DFT results

Q: What does r2SCAN+rVV10 give for C15b MgCu₄Sn (+1% (001) biaxial strain)?
A: The volume per atom is 14.2 Å³ per atom.

Q: What does WC give for orthorhombic Cu₂In intermetallic (Cmcm) (at 2 GPa)?
A: The volume per atom is 14.6 Å³ per atom.

Q: What does HSE06 give for Cu3Ir4Si2 (P-3m1)?
A: The volume per atom is 12.6 Å³ per atom.

Q: What does OFR2 give for cubic NiSn₂ intermetallic (Fm3̄m)?
A: The volume per atom is 19.8 Å³ per atom.

Q: What does r2SCAN give for tetragonal ordered Cs₀.₅Na₀.₅MgAs₀.₇₅P₀.₂₅ (I4mm) (at 2 GPa)?
A: The volume per atom is 26.6 Å³ per atom.

Task: estimate the HSE06 result for trigonal CrTiSi₂C₄ (P3m1).
Answer: volume per atom 11.2 Å³ per atom

Task: estimate the HSE06 result for Ta5Cu (Cmmm).
Answer: volume per atom 17.2 Å³ per atom

Task: estimate the r2SCAN+rVV10 result for monoclinic ordered ZnPbSe₀.₅S₁.₅ (Pm).
Answer: volume per atom 24.3 Å³ per atom

Q: What does Stillinger-Weber (force field) give for Cd4ZnSTe4 (R3m) (-1.5% biaxial strain in the (11-20) plane)?
A: The volume per atom is 30.3 Å³ per atom.

Q: What does r2SCAN give for orthorhombic Ti₃Ga₅ intermetallic (Pmmm)?
A: The volume per atom is 15.4 Å³ per atom.

Q: What does rVV10 give for BiAsSe (C2/m) (at 0.5 GPa)?
A: The volume per atom is 28.6 Å³ per atom.

Q: What does PET-OMat-S (machine-learned potential) give for NbRh2Al3 (P4/mmm)?
A: The volume per atom is 14.6 Å³ per atom.

Task: estimate the LDA result for 2H-BaNiO₃ (P6₃/mmc) (uniaxial strain ∥ [0001]: -3%).
Answer: volume per atom 12.2 Å³ per atom
In experiments on unstrained BaNiO3 (P63/mmc), the volume is 13.20 Å³/atom (diffraction).

Q: What does Stillinger-Weber (force field) give for wurtzite CdS (uniaxial strain ∥ [11̄00]: +0.5%)?
A: The volume per atom is 24.9 Å³ per atom.
When unstrained CdS (P63mc) is measured, the volume is 25.12 Å³/atom (diffraction).

Task: estimate the HSE06 result for cubic CdSc₃N (cadmium scandium nitride) (Pm3̄m).
Answer: volume per atom 17.7 Å³ per atom

Task: estimate the MEAM (force field) result for hcp Ir (+3.6% (112̄0) biaxial strain).
Answer: volume per atom 14.9 Å³ per atom
As measured, unstrained Ir (Fm-3m) has a volume of 14.15 Å³/atom (diffraction).

Q: What does PBEsol give for rhombohedral Ca₃La₂ intermetallic (R3̄m)?
A: The volume per atom is 37.9 Å³ per atom.

Q: What does PET-OMAD-S (machine-learned potential) give for Sn3Si2 (R3m)?
A: The volume per atom is 28.3 Å³ per atom.

Q: What does r2SCAN+D4 give for cubic ordered Mg₀.₇₅Hg₀.₂₅Te (P4̄3m)?
A: The volume per atom is 33.7 Å³ per atom.

Task: estimate the vdW-DF3-opt1 result for monoclinic ScSb₃Se₄Te₂ (Pm).
Answer: volume per atom 27.8 Å³ per atom

Q: What does WC give for orthorhombic ordered Mg₀.₂Cd₀.₄Zn₀.₄O (Imm2)?
A: The volume per atom is 13.6 Å³ per atom.

Q: What does r2SCAN+D3(BJ)-ATM give for Mg2CdZnTe4 (Pmm2)?
A: The volume per atom is 32.3 Å³ per atom.

Task: estimate the LAK result for La3InO (P4/mmm) (remark: doubtful: it relaxed to a cell whose proportions differ from the given one's by over 8%).
Answer: volume per atom 28.2 Å³ per atom

Task: estimate the HSE06 result for tetragonal TaMnIr₂ intermetallic (I4̄m2) (remark: not the ground state).
Answer: volume per atom 15.1 Å³ per atom

Q: What does r2SCAN give for orthorhombic KIn₂ intermetallic (Imma)?
A: The volume per atom is 31.9 Å³ per atom.

Task: estimate the r2SCAN+D3(BJ)-ATM result for tetragonal Bi₃S₃O₂ (I4/mmm) (uniaxial strain ∥ [100]: +1.5%).
Answer: volume per atom 20.7 Å³ per atom
Experiment gives unstrained Bi3S3O2 (I4/mmm) a volume of 20.31 Å³/atom (diffraction).

Q: What does PET-OMat-S (machine-learned potential) give for Sc2Zr2CoNiZn2 (I4mm) (at 4 GPa)?
A: The volume per atom is 16.7 Å³ per atom.

Task: estimate the HSE12s+SOC result for trigonal W₂MoGeC₄ (P3m1).
Answer: volume per atom 12.3 Å³ per atom

Q: What does rVV10 give for trigonal VSnS₂Se₂ (P3̄m1) (-2% (0001) biaxial strain)?
A: The volume per atom is 21.9 Å³ per atom.

Task: estimate the vdW-DF3-opt2 result for hexagonal KAlSi (potassium aluminum silicide) (P6₃/mmc).
Answer: volume per atom 27.9 Å³ per atom

Task: estimate the rMS-RPBEl result for Al2BP2As (P3m1) (-1.5% biaxial strain in the (10-10) plane).
Answer: volume per atom 18.3 Å³ per atom

Task: estimate the r2SCAN+rVV10 result for orthorhombic V₂Co₃Ni intermetallic (Cmmm) (at 10 GPa).
Answer: volume per atom 10.4 Å³ per atom